Benchmark for cubic antiperovskite Ni3CuN

Lattice constant a: measured: 3.742 Å (polycrystal) | calculated: r2SCAN 3.699 Å
Band gap: measured: 0 eV (perovskite, a metal, no gap) | calculated: r2SCAN 0.00 eV; SOGGA11 0.00 eV; PBEsol+SOC 0.00 eV; PBEsol 0.00 eV; HSE12 0.00 eV; HSE06 0.00 eV; PBE 0.00 eV; PBEsol+DMFT 0.00 eV; LDA 0.00 eV; LAK 0.00 eV